Ta2WMoSi8 (010) (Cmm2), 12.0 Å film by DFT-PBE -> γ_surf 2.09 J m⁻²
PdNiGeSi, (010) film, about 12 Å thick (on the ordered crystal's own axes), with Pt for the outermost Ge by DFT (r2SCAN) -> work function Φ 4.94 eV
1T-TiSSe, 2D sheet, 5 layers by rVV10 -> work function Φ 5.58 eV
WSSe (P-3m1), 2D sheet, 4 layers by DFT (r2SCAN) -> calculated direct band gap 1.786 eV; vs experiment: WSSe (alloy, P63/mmc): optical gap = 1.77 eV (1 layer, micro-photoluminescence peak)
Ni2HgSi (P4/mmm), (110) surface, 12.1 Å film by DFT-PBE -> mean nearest-neighbour (NN) spacing 2.444 Å, film thickness t from the outermost nuclear positions 10.97 Å, smallest interatomic separation 2.300 Å
SnGe (0001) (R-3m), 14.4 Å film, hydrogen-capped by DFT-PBE (remark: doubtful) -> electronic DOS in a window of about ±0.2 eV centered on the Fermi energy 0.029 states/eV per atom
Zn2Ni2TiSiO8 (Imm2) by hybrid DFT (HSE06) -> maximum local spin moment 1.694 Bohr magnetons
Zr4Co4BiSb3 (P-43m), Zr_Co×, 24-atom cell, from the pure elements by PET-OMat-S (machine-learned potential) -> formation energy 5.46 eV